First-principles data

## zirconium vanadium phosphide (ZrVP) (Pnma, #62)
DFT (PBEsol) results
volume: 14.9 Å³ per atom
experiment: volume = 15.39 Å³/atom (diffraction)

## LuPb2AsO6 (P4/mmm), at 15 GPa
PET-MAD-S 1.6 (machine-learned potential) results
volume: 12.2 Å³ per atom

## Se (C2/m, #12)
PBE+D3(BJ) results
volume: 22.0 Å³ per atom
experiment: Se (P21/c): volume = 29.25 Å³/atom (150 K, diffraction)

## SiO2 (Ima2, #46)
revPBE+D3(BJ) results
volume: 17.4 Å³ per atom
experiment: SiO2 (P3121): volume = 12.62 Å³/atom (diffraction)

## potassium tantalum oxide (KTaO3) (Pm-3m, #221)
DFT-LDA results
volume: 12.3 Å³ per atom
experiment: volume = 12.69 Å³/atom (298 K, diffraction)

## calcium titanium oxide (CaTiO3) (Pm-3m, #221)
PBE+SOC results
volume: 11.7 Å³ per atom
experiment: CaTiO3 (Pnma): volume = 11.17 Å³/atom (298 K, diffraction)

## B2 RuSi, -1.5% (110) biaxial strain
DFT (PBEsol) results
volume: 12.1 Å³ per atom

## epsilon-TiH2
r2SCAN meta-GGA results
volume: 7.1 Å³ per atom
experiment: volume = 7.25 Å³/atom (diffraction)

## lead tin hafnium oxide (Pb2SnHfO6) (P4mm, #99)
DFT (PBEsol) results
volume: 13.9 Å³ per atom

## cubic Laves phase ThMg2
r2SCAN meta-GGA results
volume: 26.1 Å³ per atom
experiment: volume = 26.23 Å³/atom (diffraction)

## Ag3Cu3Sn2 (Pmm2), +2% biaxial strain in the (001) plane
r2SCAN meta-GGA results
volume: 16.9 Å³ per atom

## CoAgAl (I4mm)
revPBE results
volume: 14.3 Å³ per atom